When Bi$_{2}$Sb$_{2}$STe$_{5}$ (space group P2/m, no. 10) (biaxially strained by +1.5% in the (001) plane) is calculated with B1WC, the calculated smallest direct gap is 0.510 eV.
In experiments on Rb (Im-3m), the volume is 88.70 Å³/atom (90 K, diffraction). We ran PET-OMat-S (machine-learned potential) on bcc Rb and found that its atomic volume is 90.3 Å3/atom.
We ran r2SCAN on the Ba-Co-Zn-Al compound BaCoZnAl (space group R3m, no. 160) (biaxially strained by +4.5% in the (11-20) plane) and found that its calculated E$_{gap}$ is 0.00 eV.
We ran HSE06 on MgSn$_{2}$S$_{2}$Se (space group I4mm, no. 107) (in the MgPb$_{2}$S$_{2}$Se lattice) and found that its calculated smallest direct gap is 0.858 eV.
We ran HSE06+D3(BJ) on In4Bi2Se9 (space group P-1) (remark: doubtful: it includes the strain energy of another functional's geometry) and found that its E$_{form}$ is -0.55 eV/atom.
We ran WC on LaAu4Al3 (space group P4/mmm) (on the lattice of LaAu4Ga3) (remark: doubtful) and found that its density of states within about 0.2 eV of the Fermi energy is 0.526 states/eV per atom.
We ran r2SCAN on the Al-Mo compound AlMo$_{5}$ (space group Cmmm, no. 65) and found that its bulk modulus is 233 GPa.
When Cs$_{2}$ReF$_{6}$ (cesium rhenium fluoride) (space group P-3m1, no. 164) (biaxially strained by -0.75% in the (0001) plane) is calculated with OFR2, the maximum spin magnetic moment on a single atom is 2.505 μ_B.
We ran rev-vdW-DF2 on Bi4STe5 (space group Cm) (+2.25% shear strain between [010] and [001]) (remark: doubtful: the gap is so narrow that the bands may be inverted) and found that its m$_{h}$* (harmonic average over directions) is 0.123 mₑ.
We ran PBEsol+DMFT on the Mn-Sn compound MnSn$_{6}$ (space group Cmcm, no. 63) and found that its highest long-lived on-site d-electron moment in the paramagnetic (PM) phase is 3.521 μ_B and its largest unscreened (instantaneous) d-shell local moment is 3.671 μ_B.
When the Mo-Ir-Al compound MoIr$_{3}$Al$_{2}$ (space group P4/mmm, no. 123) is calculated with r2SCAN, the E$_{form}$ is -0.80 eV/atom.
When the Sr-Rh-Hg-Ga compound SrRhHgGa$_{2}$ (space group P4/mmm, no. 123) is calculated with PBEsol, the E$_{form}$ is -0.39 eV/atom.
When Cd4Te3S (space group Amm2) is calculated with r2SCAN (remark: doubtful: two programs disagree under PBEsol), the atomic volume is 34.2 Å3/atom.
In the lab, Sr3GeO (Pnma) at ambient pressure shows a volume of 25.73 Å³/atom (diffraction). We ran PBEsol on antiperovskite Sr$_{3}$GeO (space group Pnma, no. 62) (at p = 4 GPa) and found that its atomic volume is 23.6 Å3/atom.
When Cu$_{2}$CdGeS$_{2}$Te$_{2}$ (space group Fmm2, no. 42) (+1.5% uniaxial deformation along [001], cell otherwise fixed) is calculated with r2SCAN, the calculated E$_{gap}$ is 0.17 eV.
We ran PBEsol+SOC on Ba2CoOsO6 (space group Fm-3m) (remark: not the ground state) and found that its magnetic moment per atom is 0.37 μB/atom.
When Cs$_{2}$LiInCl$_{6}$ (cesium lithium indium chloride) (space group Fm-3m, no. 225) is calculated with HSE06, the bulk modulus is 21 GPa.
When SrMg$_{2}$Ti$_{2}$O$_{7}$ (strontium magnesium titanium oxide) (space group P1, no. 1) is calculated with rigid-ion Morse (force field), the Hill-averaged shear modulus G$_{H}$ is 75.20 GPa, the aggregate Young's modulus Y (VRH) is 193.8 GPa, the frequency of the highest optical mode at Γ in the computed cell is 852.3 cm^-1, the VRH Poisson's ratio is 0.288, the v$_{L}$ (polycrystal) is 7.772 km s⁻¹ and the transverse wave speed c$_{T}$ in a polycrystalline solid is 4.239 km s⁻¹.
We ran r2SCAN+rVV10 on NaSnAs (sodium tin arsenide) (space group R-3m, no. 166) and found that its atomic volume is 25.3 Å3/atom.
We ran PBEsol on NbHf$_{2}$O$_{6}$ (niobium hafnium oxide) (space group P4$_{2}$/mnm, no. 136) and found that its E$_{form}$ is -3.23 eV/atom.
We ran WC on the Fe-Mo compound Fe$_{2}$Mo (space group P6$_{3}$/mmc, no. 194) (biaxially strained by +1.5% in the (11-20) plane) (remark: doubtful) and found that its magnetic moment per atom is 0.40 μB/atom.
When NaAlSe$_{2}$ (sodium aluminum selenide) (space group I4/mcm, no. 140) is calculated with optPBE-vdW, the bulk modulus is 30 GPa.
We ran PET-OMat-S (machine-learned potential) on the Mo-Cr-Mn compound Mo$_{4}$CrMn$_{3}$ (space group P4/mmm, no. 123) and found that its atomic volume is 13.4 Å3/atom.
When BaWO3 (space group Pm-3m) is calculated with PBEsol, the atomic volume is 13.0 Å3/atom.
When LiCd$_{2}$AlSe$_{4}$ (lithium cadmium aluminum selenide) (space group I-4, no. 82) is calculated with sX-LDA, the calculated smallest direct gap is 2.471 eV and the m$_{h}$* (harmonic average over directions) is 0.462 mₑ.
When KHg2PSe4 (space group I222) is calculated with PBEsol (remark: without LO-TO splitting), the maximum zone-center phonon frequency (no LO-TO splitting) is 406 cm^-1.
When Mn3Zn (space group R-3m) is calculated with PET-OMat-S (machine-learned potential), the Hill-averaged shear modulus G$_{H}$ is 74.28 GPa, the aggregate Young's modulus Y (VRH) is 165.7 GPa, the elastic stiffness c11 is 197.8 GPa, the elastic stiffness c12 is 3.83 GPa, the elastic stiffness c13 is -0.29 GPa and the elastic stiffness c33 is 246.8 GPa.
When Mg$_{5}$BeS$_{3}$Se$_{3}$ (space group P3m1, no. 156) is calculated with PBEsol, the E$_{form}$ is -1.21 eV/atom.
We ran WC on PbS (space group R3m) (remark: doubtful: the cell is unstable against strain in DFT) and found that its elastic stiffness c11 is 58.50 GPa, its elastic stiffness c12 is 59.83 GPa, its elastic stiffness c13 is 3.82 GPa, its elastic stiffness c33 is 56.18 GPa and its elastic stiffness c44 is 11.62 GPa.
We ran r2SCAN on Na$_{2}$LiSbSe$_{4}$ (space group I-4, no. 82) and found that its strong-absorption onset (α = 10 μm⁻¹) is 2.386 eV, its reflectance (589 nm) is 23.44 %, its n(589 nm) is 2.876, its imaginary part of the refractive index at 589 nm is 0.042, its n(193 nm) is 1.693 and its imaginary part of the refractive index at 193 nm is 0.999.
We ran PET-OMat-S (machine-learned potential) on the Mn-Ni compound MnNi$_{7}$ (space group Im-3m, no. 229) and found that its atomic volume is 11.1 Å3/atom.
When the La-Cu-Zn-Ag compound La$_{6}$Cu$_{2}$ZnAg$_{3}$ (space group I4mm, no. 107) is calculated with HSE06, the atomic volume is 27.0 Å3/atom.